At the r2SCAN level, beta-potassium bismuth disulfide shows an atomic volume of 27.3 A^3/atom. In experiments on it, the volume is 27.18 Å³/atom (293 K, diffraction).
At the r2SCAN+rVV10 level, BeAlReO6 (P21) shows a K0 of 37 GPa.
At the r2SCAN+D4 level, AuI2 (C2/m, No. 12) shows an atomic volume of 37.2 A^3/atom.
According to r2SCAN, MgCoO2 (C2/m) has a ΔHf of -2.02 eV atom⁻¹.
According to r2SCAN, AlMoF6 (Fm-3m) has a density ρ of 3.45 g/cm3, an energy above the convex hull of competing phases of 32 meV atom⁻¹ and an atomization energy per atom of 5.01 eV atom⁻¹.
At the r2SCAN level, tetragonal chromium monoboride shows a modulus of elasticity in shear of 243 GPa and an elastic modulus (E) of 562 GPa.
At the r2SCAN+rVV10 level, TlI-type tin(II) sulfide shows a ΔHf of -0.50 eV atom⁻¹. In the lab, SnS (Pnma) shows a formation enthalpy of -100 kJ/mol, or -0.5182 eV/atom (298 K).
At the r2SCAN+rVV10 level, vacancy-ordered double perovskite K2TiCl6 (Fm-3m) shows a density ρ of 2.48 g/cm3, an energy above the convex hull of competing phases of -80 meV atom⁻¹ and an atomization energy per atom of 3.78 eV atom⁻¹. As measured, it has a density of 2.4 g/cm³ (298 K).
At the r2SCAN level, As3CdCsMn3 (P2221, No. 17) shows an atomic volume of 25.0 A^3/atom.
At the r2SCAN+U level, CrO6V2 (P42nm, No. 102) shows an atomic volume of 9.8 A^3/atom.
According to PBE, CClY (C2/m, No. 12) has an atomic volume of 22.1 A^3/atom.
At the r2SCAN+rVV10 level, CdO6Sr2W (R-3, No. 148) shows a density ρ of 6.96 g/cm3, an energy above the convex hull of competing phases of 13 meV atom⁻¹ and an atomization energy per atom of 5.75 eV atom⁻¹.
At the HSE06 level, CdCsSe3Y (Cmcm, No. 63) shows a theoretical Eg of 3.10 eV. Experiment gives it an optical gap of 2.54 eV (for light along the 11.1 Å axis, at an unstated temperature, by optical absorption, on a single crystal).
At the r2SCAN+rVV10 level, Lu2Se3 (P21/m) shows a ΔHf of -2.05 eV atom⁻¹.
According to HSE06, O8Sm2Sr5 (P-3m1, No. 164) (remark: 4f levels left out) has a theoretical Eg of 4.96 eV.
At the r2SCAN+rVV10 level, LaO2Tl (R-3m, No. 166) shows a theoretical Eg of 2.25 eV.
At the r2SCAN+U+rVV10 level, Fe2OCl4·4H2O (P-42m, No. 111) shows a maximum magnetic moment on an individual atom of 3.64 μB, a μ_0M_s of 0.00 T and an energy gain of the FM state over the most stable alternative spin configuration of -189 meV per magnetic atom.
According to r2SCAN+rVV10, C6Cs2IrLiN6 (Fm-3m, No. 225) has a magnetic moment per atom of 0.00 μ_B/atom.
According to DD-RSH-CAM with spin-orbit coupling, Mg2ZnBeS4 (I-4) has a theoretical Eg of 5.20 eV.
At the r2SCAN level, Fe2Sc3Si4Ti (Cm, No. 8) shows a magnetic moment per atom of 0.17 μ_B/atom.
At the r2SCAN level, Mn3FeAsSe3 (Cm) shows a density ρ of 4.62 g/cm3, an energy above the convex hull of competing phases of 135 meV atom⁻¹ and an atomization energy per atom of 3.70 eV atom⁻¹.
At the r2SCAN+U level, Ag3Co2F7 (P1) shows a ΔHf of -1.75 eV atom⁻¹.
At the r2SCAN level, Cr4AlGeC2 (P-6m2) shows an atomic volume of 11.9 A^3/atom.
According to r2SCAN, CoHf4P (P4/mcc, No. 124) has a magnetic moment per atom of 0.00 μ_B/atom.